PBE+D3(BJ) gives VReSe₄ (vanadium rhenium selenide) [P6̄m2, No. 187] a mean atomic volume of 19 A^3/atom.
GGA-PBEsol predicts that Sr₃ZrTiRuO₉ [P3m1, No. 156] (-2.4% [0001] uniaxial strain) has a mean atomic volume of 12 A^3/atom.
GGA-PBE predicts that Ba₂Ti₂N₃F₃ [Cm, No. 8] ((010)-plane biaxial strain: +1.6%) has a mean atomic volume of 16 A^3/atom.
GGA-PBEsol predicts that CaFeF4 [I4/mcm] (-2.4% biaxial strain in the (001) plane) has a mean atomic volume of 12 A^3/atom.
GGA-PBEsol gives HfZrNb₂N₄ (hafnium zirconium niobium nitride) [P2/m, No. 10] a mean atomic volume of 11 A^3/atom.
PET-OMAD-S (machine-learned potential) gives Zn₂SnGeO₆ [R3, No. 146] ((0001)-plane biaxial strain: +2%) a mean atomic volume of 11 A^3/atom.
DFT-LDA gives zinc-blende HgSe a mean atomic volume of 28 A^3/atom. Measurements on it find a volume of 28.07 Å³/atom (diffraction).
DFT-LDA predicts that NiMn [R-3m] has a mean atomic volume of 10 A^3/atom. Experimentally, NiMn (P4/mmm) has a volume of 11.89 Å³/atom (diffraction).
PET-OMAD-S (machine-learned potential) predicts that MgZn₅S₄Te₂ [P3m1, No. 156] ((0001)-plane biaxial strain: +1.5%) has a mean atomic volume of 23 A^3/atom.
GGA-PBE predicts that YAlBN₃ [P3m1, No. 156] has a mean atomic volume of 11 A^3/atom.
GFN1-xTB (tight binding) gives ordered Si₀.₅Sn₀.₅ [P3m1, No. 156] ((0001)-plane biaxial strain: -0.5%) a mean atomic volume of 27 A^3/atom.
PET-MAD-S 1.6+D3(BJ) (machine-learned potential) predicts that CdI2-type MgBr₂ ((0001)-plane biaxial strain: +0.5%) has a mean atomic volume of 26 A^3/atom.
RPBE gives HfSiO₄ [P4̄m2, No. 115] (5 GPa) a mean atomic volume of 10 A^3/atom. Experimentally, HfSiO4 (I41/amd) at ambient pressure has a volume of 10.73 Å³/atom (diffraction).
GGA-PBE gives HgS (mercury sulfide) [P6₃mc, No. 186] a mean atomic volume of 27 A^3/atom. In experiments on HgS (F-43m), the volume is 25.05 Å³/atom (diffraction).
GGA-PBE gives SnGeSb₄Se₈ [Cm, No. 8] (+0.5% [100] uniaxial strain) a mean atomic volume of 29 A^3/atom.
GGA-PBE gives Tl [P63/mmc] (-1% biaxial strain in the (0001) plane) (remark: doubtful: the k-mesh, or the interpolation on it, may be too coarse) a mean atomic volume of 31 A^3/atom. Experimentally, unstrained Tl (P63/mmc) has a volume of 28.04 Å³/atom (5 K, diffraction).
GGA-PBEsol predicts that ordered Al₀.₂₅Ga₀.₇₅N [P3m1, No. 156] has a mean atomic volume of 11 A^3/atom.
PET-OMAD-S+D3(BJ) (machine-learned potential) predicts that CsRbSr₂Cl₆ (cesium rubidium strontium chloride) [Amm2, No. 38] ((001)-plane biaxial strain: +0.5%) has a mean atomic volume of 30 A^3/atom.
GGA-PBEsol gives Ti₃NbN₄ (titanium niobium nitride) [Cmmm, No. 65] a mean atomic volume of 10 A^3/atom.
revPBE predicts that Hf₂Au intermetallic [I4/mmm, No. 139] ((001)-plane biaxial strain: +1.5%) has a mean atomic volume of 21 A^3/atom. In the lab, unstrained Hf2Au (I4/mmm) shows a volume of 20.19 Å³/atom (diffraction).
GFN1-xTB (tight binding) predicts that MoNbS₂Se₂ [P3m1, No. 156] has a mean atomic volume of 18 A^3/atom.
SevenNet-0 (machine-learned potential) predicts that Heusler MnNi₂Al (+1.5% [001] uniaxial strain) has a mean atomic volume of 12 A^3/atom.
GGA-PBE gives Fe3Co5B4 [Amm2] (+1% uniaxial strain along [010]) a mean atomic volume of 9 A^3/atom.
GGA-PBEsol gives Pb₃SSe₂ [P3̄m1, No. 164] a mean atomic volume of 27 A^3/atom.